First-principles data

Compound; Symmetry; Theory; Result; experimental value
NaMgAs; P4/nmm; HSE06; computed E_g^dir 1.83 eV; -
MgFe2O3; P-3m1; HSE06; "computed E_g^dir 3.09 eV; D_calc 5.19 g cm⁻³"; -
NaNb3O8; C2/c, No. 15; r2SCAN; computed E_g^dir 3.43 eV; -
Mn3Ti5O12; P1, No. 1; r2SCAN+U; computed E_g^dir 0.87 eV; -
chalcopyrite CuGaSe2; I-42d, No. 122; HSE06; "computed E_g^dir 1.36 eV; D_calc 5.46 g cm⁻³"; band gap = 1.65 eV (chalcopyrite, direct), density = 5.56 g/cm³ (chalcopyrite)
Ir3AsS4; Cc, No. 9; HSE06; computed E_g^dir 1.77 eV; -
AgCdPS4; I-4; r2SCAN; computed E_g^dir 2.76 eV; -
LiBeBO3; Cc, No. 9; HSE06; computed E_g^dir 9.99 eV; -
Zr4I5Br3; Cm, No. 8; HSEsol; "computed E_g^dir 0.89 eV; D_calc 5.66 g cm⁻³; formation energy ΔE_cp relative to the most competing phases 16 meV atom⁻¹"; -
LuCl3; C2/m, No. 12; HSE06; computed E_g^dir 6.52 eV; -
Mg(SO3F)2·2H2O; P-1; HSE06+D3; "computed E_g^dir 8.01 eV; D_calc 2.28 g cm⁻³; formation energy ΔE_cp relative to the most competing phases 32 meV atom⁻¹"; -
LaYS3; Fddd; HSE06; computed E_g^dir 2.93 eV; LaYS3 (P21/m): band gap = 2.0 eV (at an unstated temperature)
LiH5TeO6; P1; r2SCAN; computed E_g^dir 4.08 eV; -
TlAlF4; P4/mmm, No. 123; HSE06; computed E_g^dir 5.53 eV; -
CsBiP2S6; P2_1, No. 4; HSE06; computed E_g^dir 3.26 eV; -
MgPd3O4; P-43n; HSE06; computed E_g^dir 0.82 eV; -
Fe3OCl6; Amm2; r2SCAN+U+rVV10; computed E_g^dir 1.34 eV; -
Ce(HPO3)2; P-3m1; HSE06; computed E_g^dir 3.24 eV; -
BeAl2GeO6; P2_1, No. 4; r2SCAN; computed E_g^dir 5.24 eV; -
SrSiF6; R-3; r2SCAN0; "computed E_g^dir 11.46 eV; D_calc 3.48 g cm⁻³; formation energy ΔE_cp relative to the most competing phases 29 meV atom⁻¹"; -
matteuccite (NaHSO4·H2O); -; r2SCAN; computed E_g^dir 6.19 eV; -
KTlPb2S3; P2_1/m, No. 11; HSE06; computed E_g^dir 1.73 eV; -
α-SrSiO3; C2/c; r2SCAN0; "computed E_g^dir 7.61 eV; D_calc 3.69 g cm⁻³; formation energy ΔE_cp relative to the most competing phases -60 meV atom⁻¹"; density = 3.65 g/cm³ (monoclinic)
Ba3(AsO4)2; R-3m, No. 166; r2SCAN; computed E_g^dir 5.39 eV; -